Simulation summary

[r²SCAN] monoclinic Al2PSbZr4 (Pm) (remark: doubtful: it includes the strain energy of another functional's geometry): energy of mixing from Zr2AlSb and Zr2AlP in the Pmn21 structure = 17.02 meV/atom
[HSE06@PBE] HfZrO4 (Pmmn), (010) surface, 7.2 Å film: calculated band gap = 5.5 eV
[r²SCAN] rhombohedral AlGa2InO6 (R3), neutral point defect V_In, supercell size: 40 atoms: net spin moment of the cell = 3 μB, largest spin moment on one atom = 0.580 μB
[r²SCAN] cubic ordered Sc0.75Al0.25N (P-43m), neutral point defect Ar_i, 32-atom host supercell, chemical potentials taken from the elemental phases: formation energy = 5.7 eV
[GGA-PBE] (110)-oriented tetragonal AlSi3W2 surface (P4mm), 4.6 Å thick layer: calculated band gap = 0.0 eV
[GGA-PBEsol] monoclinic ordered In0.25Ga0.75N (Pm), point defect Si_Ga (site 3 of 3), 16.7% Si-doped: lattice constant a = 5.353 Å, lattice constant b = 3.233 Å, lattice constant c = 5.640 Å, mean distance from the doped site to its 4 nearest neighbours = 1.797 Å, change in volume per atom = -1.014 %
[GGA-PBE] (100)-oriented C54-Si2Ti surface, 3.6 Å thick layer: mean distance to the nearest neighbour = 2.459 Å, distance between the film's outermost nuclei = 2.198 Å, shortest distance between two atoms = 2.443 Å
[GGA-PBEsol] (11-20)-oriented hexagonal BaSi2 surface (P6/mmm), 4.1 Å thick layer: density of states within about 0.2 eV of the Fermi level = 0.474 states/eV per atom
[GGA-PBEsol] (11-20)-oriented trigonal AlIn2Sb3 surface (P3m1), 6.8 Å thick layer: electron affinity = 4.6 eV
[DFT-LDA] A-type O3Y2, neutral point defect Y_i, yttrium-rich, 30 atoms/cell (remark: doubtful: it includes the strain energy of another functional's geometry): formation energy = 4.6 eV
[GGA-PBE] trigonal CHf3N2 (P-3m1), neutral point defect V_Hf (next to 3 C and 3 N), 24-atom supercell under +0.8% (0001) biaxial strain ({111} of the parent cubic lattice): density of states within about 0.4 eV of the Fermi level = 0.164 states/eV per atom
[DFT-LDA] InBi (P63/mmc): density of states within about 0.2 eV of the Fermi level = 0.601 states/eV per atom
[GGA-PBE] trigonal As2Mg2Sr (P-3m1), neutral point defect Sr_i, -3% biaxial strain in the (0001) plane of the ordered structure, 30-atom supercell, referenced to the pure elements: formation energy = 3.2 eV
[SevenNet-l3i5+D3(BJ) (machine-learned potential)] triclinic Bi4SSb4SeTe10 (P1): formation energy = -0.2 eV per atom
[MACE-MPA-0+D3(BJ) (machine-learned potential)] trigonal As2CaO6 (P-31m): formation energy = -2.0 eV per atom
[GGA-PBEsol] FeSb2, (010) film, about 13 Å thick (remark: doubtful): density of states within about 0.2 eV of the Fermi level = 0.677 states/eV per atom
[GGA-PBE] PdPt3 (Pm-3m), (111) surface, 9.1 Å film: work function = 5.6 eV
[PBE+D3(BJ)] K4OI2 (I4/mmm), (100) surface, 13.4 Å film: ionization potential = 2.5 eV
[r²SCAN] (110)-oriented pyrite-type CoTe2 surface, 6.7 Å thick layer: work function = 4.8 eV
[r²SCAN] orthorhombic CaCl2 (Pnnm), point defect Br_Cl, 1-in-16 replacement: lattice constant a = 6.262 Å, lattice constant b = 6.520 Å, lattice constant c = 4.169 Å, mean distance from the doped site to its 3 nearest neighbours = 2.870 Å, change in volume per atom = 0.675 %
[PW91] (11-20)-oriented rhombohedral AlCdInO4 surface (R3m), 6.7 Å thick layer: electron affinity = 4.8 eV
[PET-MAD-S 1.6 (machine-learned potential)] (11-20)-oriented rhombohedral C2TaV surface (R-3m), 9.2 Å thick layer: surface energy = 3.5 J/m²
[GGA-PBEsol] fcc Ir (Fm-3m): density of states within about 0.4 eV of the Fermi level = 0.942 states/eV per atom, Drude plasma energy (mean over directions) = 10.69 eV, resistivity times mean free path, ρλ (mean over directions) = 3.678 10⁻¹⁶ Ω m² [measured: Ir (Fm-3m): product of resistivity and mean free path = 3.8 10⁻¹⁶ Ω m² (film, 295 K, by Fuchs' model, Fuchs-Sondheimer fit of resistivity against thickness)]
[GGA-PBEsol] trigonal InN6Sc5 (P-3m1), point defect O_N (site 3 of 3), 1-in-18 replacement: substitution energy = -2.9 eV